Simulation summary

| Formula | Space group | experiment | Functional | Remark | E_f [eV/atom] |
|---|---|---|---|---|---|
| TaSb4 | C2/c, #15 | - | HSE06 | - | 0.10 |
| V2WO8 | Cm, #8 | - | MS-PBEl | - | -2.11 |
| ZnSn4SeTe4 | I4mm, #107 | - | AM05 | - | -0.25 |
| HfVPtS6 | P3m1, #156 | - | PBEsol | doubtful: it includes the strain energy of another functional's geometry | -1.00 |
| YScIn6 | P4/mmm, #123 | - | LDA | - | -0.40 |
| galena (PbS) | Fm-3m, #225 | formation enthalpy = -23.5 kcal/mol (298 K) | LDA | doubtful: it includes the strain energy of another functional's geometry | -0.58 |
| ZrHf2O6 | Cm, #8 | - | PBEsol | doubtful: two programs disagree under PBEsol | -3.38 |
| GaAl2B2As5 | R3m | - | LDA | doubtful: it includes the strain energy of another functional's geometry | -0.08 |
| SrMgSSe | R3m, #160 | - | TM | - | -1.75 |
| rhombohedral LaFeO3 | R-3c, #167 | LaFeO3 (Pnma): formation enthalpy = -1374 kJ/mol, or -2.848 eV/atom (298 K) | HSE06 | doubtful: it includes the strain energy of another functional's geometry | -2.72 |
| Ti4FeNi | P4/mmm | - | PBEsol | - | -0.29 |
| K2MgGeTe4 | I-42m, #121 | - | PBEsol | - | -0.68 |